tetragonal CrBO₄ (space group #82), (100) slab, 4.6 Å thick film by PBEsol -> net moment 0.17 μB/atom
tetragonal V₄Al₅ (space group #139) by rev-vdW-DF2 -> density of states within about 0.2 eV of the Fermi level 0.660 states/eV per atom
orthorhombic ordered Ge₀.₂₅Si₀.₇₅ (space group #59) by HSE06 -> calculated band gap 1.09 eV
CaZrP2 (space group R3m), (11-20) surface, 3.8 Å film by HSE06+BSE -> binding energy of the lowest direct exciton 0.670 eV, energy of the lowest bright exciton 0.642 eV
tetragonal MgSnN₂ (space group #122), (110) slab, 5.1 Å thick film by PBEsol -> calculated band gap 0.50 eV; vs lab value: bulk MgSnN2 (alloy, Fm-3m): band gap 2.3 eV
Mo2W2ReS9Te (space group Cm) by MACE-MPA-0 (machine-learned potential) (remark: doubtful: it includes the strain energy of another functional's geometry) -> energy of mixing from Mo4ReS9Te and W4ReS9Te in the Cm structure -0.014 meV/atom
Hf5CdSi4 (space group P1), close pair by LDA -> density of states within about 0.4 eV of the Fermi level 0.515 states/eV per atom
monoclinic ordered Li₂SiTe₀.₅Se₂S₀.₅ (space group #8) by PET-OMat-S+D3(BJ) (machine-learned potential) -> shear modulus (Hill average) 15.00 GPa, Young's modulus (Hill average) 39.18 GPa, highest zone-centre vibration of the computed cell 466.2 cm⁻¹, energy of mixing from Li2SiSe2S and Li2SiTeSe2 in the Cmc21 structure 11.24 meV/atom, Poisson's ratio (Hill average) 0.306, longitudinal speed of sound in a polycrystal 3.938 km/s